At the DFT (PBEsol) level, orthorhombic SnSiO4(100) surface [Pmn21] (film 4.4 angstroms in thickness) shows a CBM depth below vacuum of 6.82 eV.
According to DFT (PBEsol), tetragonal HfNi2Si2(100) surface [I4/mmm] (film 5.6 angstroms in thickness) has an electron work function of 4.67 eV.
At the SCAN level, monoclinic Rh2CdPbGe2 [Cm] (remark: doubtful: it includes the strain energy of another functional's geometry) shows an enthalpy of formation of -0.15 eV/atom.
According to PET-OMAD-S (machine-learned potential), orthorhombic InGa4P5 [Imm2] has a G_VRH of 39.91 GPa and an aggregate Young's modulus Y (VRH) of 101.7 GPa.
At the DFT-LDA level, the neutral S vacancy (site 5 of 5) in monoclinic ZnS [Cm] (30-atom supercell, Zn-rich conditions) (remark: doubtful: it includes the strain energy of another functional's geometry) shows a ΔEf of 2.89 eV.
At the WC level, a neutral Si vacancy in stishovite (SiO2) [P42/mnm] (24-atom cell) (remark: doubtful: the moment doesn't fit the electron count, so bands are partly filled on this k-mesh) shows a total magnetic moment per cell of 3.351 μ_B and a highest spin moment of any atom of 0.529 μ_B.
According to HSE06@PBE, rhombohedral MgZnSe2(11-20) surface [R3m] (film 4.1 angstroms in thickness) has a CBM depth below vacuum of 3.16 eV.
According to rev-vdW-DF2, monoclinic ScAl5N6(010) surface [C2/m] (film 13.2 angstroms in thickness) has a calculated minimum direct energy gap of 0.989 eV.
At the HSE06@PBE level, a 2D sheet of trigonal BeCl2 [P-3m1] (number of layers: 4) shows a CBM depth below vacuum of 1.25 eV.
According to DFT (PBEsol), monoclinic NaAgF2 [Pm] has a calculated widest band gap in the vicinity of the Fermi level of 0.578 eV and a calculated highest occupied to lowest unoccupied eigenvalue gap of 0.578 eV.
According to SevenNet-l3i5 (machine-learned potential), a neutral Te interstitial in Mo4STe7 [P3m1] (36-atom cell, from the pure elements) (remark: doubtful: it includes the strain energy of another functional's geometry) has a ΔEf of 1.84 eV.
At the DFT (PBE) level, the neutral Zn vacancy (site 4 of 4) in monoclinic HgZn4Te5 [Cm] (supercell of 30 atoms) shows an average displacement of first-nearest-neighbor atoms away from the defect site of -0.116 angstrom and a maximum host-atom displacement of 0.144 angstrom.
At the DFT (PBE) level, orthorhombic TiNbP2(100) surface [Imm2] (film 9.9 angstroms in thickness) shows a near-Fermi-level density of states (DOS, window half-width ≈ 0.2 eV) of 0.828 states/eV per atom.
According to DFT (PBE), L12 LiAl3(111) surface (film 9.3 angstroms in thickness) (remark: doubtful: it includes the strain energy of another functional's geometry) has a surface energy σ of 0.76 J/m^2.
At the PET-OMAD-S (machine-learned potential) level, orthorhombic NbIrGe(001) surface [Pnma] (film 7.5 angstroms in thickness) shows a surface energy σ of 2.44 J/m^2.
At the DFT (PBE) level, the neutral Mn vacancy (next to 4 Mn and 4 Si) in inverse Heusler Mn2CoSi [F-43m] (supercell of 32 atoms) (remark: doubtful) shows an average displacement of first-nearest-neighbor atoms away from the defect site of -0.092 angstrom and a maximum host-atom displacement of 0.095 angstrom.
At the DFT (PBEsol) level, As at the S position in rhombohedral Zn2SSe [R3m] (sublattice concentration 1/7) (remark: doubtful: the moment doesn't fit the electron count, so bands are partly filled on this k-mesh) shows a total magnetic moment per cell of 0.776 μ_B and a highest spin moment of any atom of 0.141 μ_B.
At the PBE+D3(BJ) level, rhombohedral MnBi2Te4 [R-3m] shows a highest spin moment of any atom of 4.171 μ_B. As measured, it has an ordered moment of 4.04 μB (for Mn, 10 K, neutron powder diffraction).
According to PBE+D3(BJ), trigonal Au3AgIn(11-20) surface [P3m1] (film 6.9 angstroms in thickness) (remark: doubtful) has a near-Fermi-level density of states (DOS, window half-width ≈ 0.2 eV) of 0.404 states/eV per atom.
At the DFT (PBEsol) level, rhombohedral ScInN2 [R3m] shows an a of 3.486 angstrom, a length of lattice vector c of 16.87 angstrom, a ρ_calc of 5.271 g/cm3, an average nearest-neighbor distance of 2.102 angstrom and a mean Sc–neighbor distance (4 nearest neighbors) of 2.096 angstrom.
At the DFT (PBE) level, orthorhombic MoRuAl4 [Cmmm] (remark: without LO-TO splitting) shows a highest phonon wavenumber at q = 0 (without LO–TO splitting) of 356 cm⁻¹.
At the DFT-LDA level, a (010) film of Fe3Co (about 8 Å thick ({110} on the underlying cubic axes), with Cu for the outermost Co) shows a near-Fermi-level density of states (DOS, window half-width ≈ 0.2 eV) of 0.948 states/eV per atom, a spin polarization near the Fermi level of -44.38 % and a highest spin moment of any atom of 2.755 μ_B.
According to DFT-LDA, the (010) surface of Zn4S3Se [Cm] (7.8 Å film) has a CBM depth below vacuum of 3.84 eV.
According to MACE-MPA-0 (machine-learned potential), SrLa3Si8 [C222] has a bulk modulus B0 of 73 GPa.